Calculated properties

Compound; Symmetry; Case; Functional; Remark; Result; experimental value
ZB GaAs; -; -; PET-OMAD-S (machine-learned potential); -; bulk elastic modulus 64 GPa; bulk modulus = 75.4 GPa (single crystal, 298 K, from single-crystal elastic constants)
2H graphite (C); -; -; rev-vdW-DF2; -; V/N 8.7 Å^3/atom; volume = 8.82 Å³/atom (diffraction)
WVCN; R3m; -; DFT-PBEsol; -; "in-plane ρ_0 × λ (⊥ c) 6.770 10⁻¹⁶ Ω m²; c-axis resistivity scaling figure of merit (ρ_0λ) 24.12 10⁻¹⁶ Ω m²"; -
Hf2Ge; I4/mcm; -; DFT (LDA); -; heat of formation -0.73 eV/atom; -
zinc-blende AlAs; F-43m; -; DFT (LDA); -; V/N 22.4 Å^3/atom; volume = 22.67 Å³/atom (diffraction)
zinc-blende InP; F-43m; at 2 GPa; PET-OMAD-S (machine-learned potential); without LO-TO splitting; ω_max(Γ) 307 cm⁻¹; InP (zinc blende (B3), F-43m) at ambient pressure: highest zone-centre phonon = 306.9 cm⁻¹ (confocal micro-Raman)
TaSiC2; P-6m2; -; DFT-r2SCAN; -; computed band gap 0.00 eV; -
La3KCs2S6; C2/m; -; DFT-PBEsol; -; "transverse elastic wave velocity in the polycrystal 2.290 km s⁻¹; Debye temperature from elastic constants 242.5 K"; -